According to r2SCAN meta-GGA, TiVSi [R3m] (at 3 GPa) has a mean density of states in a window of roughly ±0.4 eV centred on EF of 0.820 states/eV per atom.
At the PET-OMat-S (machine-learned potential) level, GaB2Al3N6 [P31m] shows a bulk elastic modulus of 225 GPa.
According to GGA-PBE, Ba2HgB2O6 [R-3m, No. 166] has an electron band mass of 0.40 m₀.
According to GFN1-xTB (tight binding), 4H-SiC (started as P63mc) has a computed lowest direct band-gap energy E_dir of 3.118 eV. Measurements on SiC (cubic, F-43m) find a smallest direct gap of 6.0 eV (300 K).
According to HSE06@PBE, Sr2BN2Cl [R-3m] (on the lattice of Sr2BN2Br) has a computed lowest direct band-gap energy E_dir of 3.955 eV.
According to PET-OMat-S+D3(BJ) (machine-learned potential), InAl3As4 [Amm2] has a ΔEf of -0.33 eV/atom.
At the GW (G0W0@PBEsol) level, BaMgSe2 [R-3m, No. 166] shows a computed electronic band gap of 2.85 eV.
At the CHGNet 0.3.0 (machine-learned potential) level, MnP-type FeAs [Pnma] (at 20 GPa) (remark: doubtful: it relaxed to a cell whose proportions differ from the given one's by over 8%) shows a cell volume per atom of 11.8 Å³/atom. When FeAs (Pnma) at ambient pressure is measured, the volume is 13.81 Å³/atom (diffraction).
According to GGA-PBEsol, Al3Cu [I4/mmm, No. 139] has a ρ_calc of 4.062 g cm⁻³, a mean distance to the closest neighbouring atom of 2.750 angstrom, a unit cell dimension a of 3.889 angstrom, a cell length c of 7.812 angstrom and a ⟨dNN⟩ (Cu site, 12-fold coordination) of 2.754 angstrom.
At the MACE-MPA-0 (machine-learned potential) level, ordered Ba0.5Sr0.5HfO3 [P4/mmm, No. 123] shows a cell volume per atom of 14.5 Å³/atom.
At the rev-vdW-DF2 level, SnGeTe2 [Pmn21] (at 4 GPa) shows a distance from germanium to the furthest atom in its first coordination sphere of 2.805 angstrom and a relative volume variation of -10.28 %.
At the GGA-PBEsol level, RhNiCuAl [P4mm, No. 99] shows a mean density of states in a window of roughly ±0.2 eV centred on EF of 0.728 states/eV per atom.
According to PET-MAD-S 1.6 (machine-learned potential), Ga2SbBr [R-3m, No. 166] has a cell volume per atom of 25.5 Å³/atom.
According to PBE+D3(BJ), Bi2Te3 [R-3m, No. 166] (-2.25% biaxial strain in the (0001) plane) has a cell volume per atom of 32.8 Å³/atom. Measurements on unstrained Bi2Te3 (R-3m) find a volume of 33.87 Å³/atom (diffraction).
At the GGA-PBE level, Ru4GeSn [P-6] shows a ρ_calc of 10.47 g cm⁻³, a mean distance to the closest neighbouring atom of 2.501 angstrom, a unit cell dimension a of 6.450 angstrom, a cell length c of 7.867 angstrom and a ⟨dNN⟩ (Sn site, 9-fold coordination) of 2.741 angstrom.
According to GGA-PBE, Cu7Co [Pmmm, No. 47] has a net spin moment of 0.19 Bohr magnetons per atom.